Computed values

Formula, Symmetry, System, Theory, Remark, Result, experimental value
Pd7Al, I4/mmm, -, SevenNet-l3i5 (machine-learned potential), -, arithmetic mean of the Voigt and Reuss shear moduli 48.19 GPa; VRH Young's modulus 132.6 GPa; elastic stiffness constant C11 207.5 GPa; elastic stiffness constant C12 163.9 GPa; elastic stiffness constant C13 160.2 GPa; elastic stiffness constant C33 222.1 GPa, -
O, P42/mnm, at 8 GPa, DFT-LDA, -, atomic volume 10 A^3/atom, -
tetragonal TiIr2, "I41/amd, no. 141", -, SevenNet-l3i5 (machine-learned potential), -, arithmetic mean of the Voigt and Reuss shear moduli 86.62 GPa; VRH Young's modulus 233.7 GPa; elastic stiffness constant C11 356.4 GPa; elastic stiffness constant C12 224.8 GPa; elastic stiffness constant C13 215.9 GPa; elastic stiffness constant C33 304.1 GPa, -
trigonal SrCa3Au4, "P3m1, no. 156", -, PET-OMat-S (machine-learned potential), -, atomic volume 31 A^3/atom, -
tetragonal Ba2CoNi3P8, "P-4m2, no. 115", -, SevenNet-l3i5 (machine-learned potential), -, bulk modulus K 93 GPa, -
orthorhombic red copper oxide (Cu2O), "Imma, no. 74", +0.5% biaxial strain in the (010) plane, r2SCAN meta-GGA, -, unit-cell parameter a 6.652 angstrom; b lattice parameter 7.467 angstrom; c 3.167 angstrom; density 6.041 g/cm3; mean nearest-neighbor separation 1.862 angstrom; distance from oxygen to the closest atom in its first coordination shell 1.859 angstrom, "unstrained Cu2O (cuprite, Pn-3m): density 6106 kg/m³"
orthorhombic YNiS3, "Pnma, no. 62", -, SOGGA, -, electronic DOS in a window of about ±0.4 eV centered on the Fermi energy 0.456 states/eV per atom, -
monoclinic Zr3Nb5Si8, "Pm, no. 6", -, PET-MAD-S 1.6 (machine-learned potential), -, lowest Γ-point phonon frequency excluding acoustic modes (imaginary reported as negative) 118.2 cm⁻¹, -
orthorhombic PtBr2I2, "Cmmm, no. 65", -, HSE06+D3(BJ), doubtful: it includes the strain energy of another functional's geometry, formation energy per atom -0.5 eV atom⁻¹, -
tetragonal La2NP, "P4/nmm, no. 129", -, GGA-PBEsol, -, lowest Γ-point phonon frequency excluding acoustic modes (imaginary reported as negative) -101.2 cm⁻¹, -
cubic TaSTe, "F-43m, no. 216", on the lattice of HfSTe, PET-OMat-S (machine-learned potential), -, vL (polycrystal) 2.401 km s⁻¹; S-wave velocity of the polycrystalline material 1.218 km s⁻¹; Debye temperature derived from elastic moduli 133.5 K, -
rhombohedral Al6SbAs5, "R3, no. 146", -, HSE06 hybrid DFT, -, formation energy per atom -0.6 eV atom⁻¹, -
wurtzite-stannite copper zinc tin sulphide, -, -, HSE06 hybrid DFT, -, atomic volume 20 A^3/atom, "Cu2ZnSnS4 (I-4): volume 20.02 Å³/atom (293 K, diffraction)"
cubic RhTi7, "Fm-3m, no. 225", -, r2SCAN meta-GGA, "doubtful: the average over energy may be far from the value at the Fermi level itself, and can even change the other way", electronic DOS in a window of about ±0.2 eV centered on the Fermi energy 1.692 states/eV per atom, -
orthorhombic HfZrW2Si4, "Pmmm, no. 47", -, PET-OMat-S (machine-learned potential), without LO-TO splitting, maximum zone-center phonon frequency (no LO-TO splitting) 414 cm⁻¹, -
hexagonal Nb4ZnC2As, "P-6m2, no. 187", -, r2SCAN meta-GGA, -, formation energy per atom -0.6 eV atom⁻¹, -